With HLE17, we obtain for wolframite-type indium orthovanadate (under biaxial strain of +2% in the (100) plane) (remark: doubtful) an average electron effective mass of 2.88 mₑ. Calculations on MgCd3O4 (space group Pmmm) (+3% biaxial strain in the (001) plane) with r2SCAN meta-GGA yield a direction-averaged in-plane stress σip (positive for tension) of 6.755 GPa. With optB88-vdW, we obtain for Al2Se3S2 (space group Cm, monoclinic) (-2% uniaxial deformation along [010]) (remark: doubtful) a hole eff. mass (directional harmonic avg.) of 1.956 mₑ. With PET-OMat-S (machine-learned potential), we obtain for the Ba-Sn-Bi compound Ba4Sn2Bi5 (space group P2/m, monoclinic) an atomic volume of 39.1 Å3/atom. With GW (G0W0@r2SCAN), we obtain for cobaltous chloride (CoCl2) (space group Fm-3m, cubic) (remark: not the ground state) a calculated band gap Eg of 3.45 eV. As measured, CoCl2 (R-3m) has an optical gap of 3.35 eV (single crystal, charge-transfer absorption edge). With r2SCAN meta-GGA, we obtain for Ta5Ru (space group C2/m) (-1.5% biaxial strain in the (001) plane) an atomic volume of 16.9 Å3/atom. Calculations on ZnIn5 (space group Cmmm) with r2SCAN meta-GGA yield an atomic volume of 24.3 Å3/atom. Calculations on chalcostibite copper antimony disulphide (space group Pnma, orthorhombic) (-3.6% uniaxial deformation along [010]) with r2SCAN meta-GGA yield a calculated Eg (direct) of 1.202 eV. Measurements on unstrained CuSbS2 (orthorhombic chalcostibite, Pnma) find a smallest direct gap of 1.41 eV (powder, UV-VIS-NIR diffuse reflectance). Calculations on the rubidium cerium sulfide RbCeS2 (space group R-3m, rhombohedral) with GGA-PBEsol yield an atomic volume of 28.4 Å3/atom. As measured, it has a volume of 29.77 Å³/atom (293 K, diffraction). Calculations on ZrSSe (space group P6_3mc, hexagonal) with TASK yield a calculated Eg (direct) of 1.968 eV. Calculations on the Zr-Ta compound ZrTa7 (space group P4/mmm, tetragonal) with EAM (force field) yield a stiffness matrix element C44 of 78.06 GPa, a Voigt-Reuss-Hill Poisson ratio ν_VRH of 0.342, a polycrystalline longitudinal sound velocity of 4.226 km/s, a transverse sound velocity vt of the polycrystalline aggregate of 2.073 km/s and an elastic Debye temperature θD of 261.9 K. With HSEsol, we obtain for the uranium gold antimonide UAuSb2 (space group P4/nmm, tetragonal) (under biaxial strain of +2% in the (001) plane) a DOS within ~0.4 eV of EF of 0.466 states/eV per atom. With GGA-PBEsol, we obtain for TlRbLi2Te2 (space group P4mm) an atomic volume of 29.9 Å3/atom. Calculations on ordered PtGeTe0.5Se0.5 (space group P2_1, monoclinic) with optB86b-vdW (remark: doubtful: the gap is so narrow that the bands may be crossed or inverted) yield a calculated Eg (direct) of 0.740 eV. Calculations on BiGaSO6 (space group P312, trigonal) with HSE06 hybrid DFT yield a B0 of 173 GPa. Calculations on ordered Ga4.5In1.5N (space group P-3m1, trigonal) with HISS yield a calculated band gap Eg of 0.00 eV. Calculations on Bi2Se2Te (space group R3m, rhombohedral) (+3% biaxial (0001) strain at constant perpendicular cell length) with GW (G0W0@PBE) yield a calculated Eg (direct) of 0.692 eV. As measured, unstrained Bi2Se2Te (alloy, R-3m) has a band gap of 0.25 eV (ARPES at 10-80 K). With GGA-PBEsol, we obtain for the Pt-Rh compound Pt5Rh3 (space group R-3m, rhombohedral) an atomic volume of 14.5 Å3/atom. With GGA-PBEsol, we obtain for the W-Ru compound WRu (space group Pmma, orthorhombic) a D_calc of 16.27 g/cm³, a mean nearest-neighbor separation of 2.673 Å, a lattice parameter along the a axis of 4.389 Å, a cell length b of 2.808 Å, a cell length c of 4.718 Å and a mean bond length between the Ru site and its 12 nearest neighbours of 2.743 Å. With r2SCAN meta-GGA, we obtain for the Ir-Co compound IrCo4 (space group C2/m, monoclinic) (-2.4% uniaxial deformation along [100]) a total magnetic moment per atom of 1.61 μB per atom. Calculations on ScPdGa (space group P63/mmc) with HSE06 hybrid DFT (remark: doubtful: it includes the strain energy of another functional's geometry) yield a ΔEf of -0.99 eV/atom. With MACE-MPA-0 (machine-learned potential), we obtain for Mo6RhPd (space group Pm-3) (remark: without LO-TO splitting) a highest Γ-point phonon frequency of 173 cm⁻¹. Calculations on the Nb-Rh compound NbRh8 (space group I4/mmm, tetragonal) with r2SCAN meta-GGA yield a lattice parameter along the a axis of 8.149 Å, a cell length c of 3.835 Å, a D_calc of 11.95 g/cm³ and a mean nearest-neighbor separation of 2.699 Å. Calculations on BaZnGe2O6 (space group R-3, rhombohedral) with rigid-ion Morse (force field) (remark: without LO-TO splitting) yield a highest Γ-point phonon frequency of 825 cm⁻¹. With DFT-LDA, we obtain for the tin silicide Sn4Si3 (space group R3m, rhombohedral) (remark: doubtful: it includes the strain energy of another functional's geometry) a ΔEf of 0.17 eV/atom. Calculations on CoRh3As4P4 (space group P1, triclinic) with GGA-PBEsol (remark: doubtful) yield an average electron effective mass of 0.37 mₑ. Calculations on BSc3N4 (space group Imm2, orthorhombic) with DFT-LDA yield an average electron effective mass of 0.70 mₑ. With PBEsol+DMFT, we obtain for the calcium molybdenum manganese phosphide CaMoMnP2 (space group I-4m2, tetragonal) (in the CaCrMnP2 lattice) a largest screened d-shell local moment in the paramagnetic phase of 2.057 Bohr magnetons and a largest instantaneous d-shell moment m_inst of 2.612 Bohr magnetons. With r2SCAN meta-GGA, we obtain for Sc2BiSbSe6 (space group Cm, monoclinic) (+4.5% shear, axes [001] and [010]) (remark: doubtful: the k-points may have missed a band edge, or a crossing of bands) a calculated band gap Eg of 1.22 eV. With GGA-PBEsol, we obtain for the rubidium sodium iron bromide Rb2NaFeBr6 (space group Fm-3m, cubic) (in the Cs2NaFeBr6 lattice) a mean nearest-neighbor separation of 2.826 Å and a mean bond length between the Rb site and its 12 nearest neighbours of 3.829 Å. With r2SCAN meta-GGA, we obtain for PbHfS3 (space group R-3) (+2.25% shear strain between [11-20] and [0001]) a strain energy Es of 0.847 meV per atom and a σ_shear of 0.481 GPa. Calculations on the cobalt copper arsenide CoCuAs (space group P4/nmm, tetragonal) with r2SCAN meta-GGA yield a total magnetic moment per atom of 0.19 μB per atom.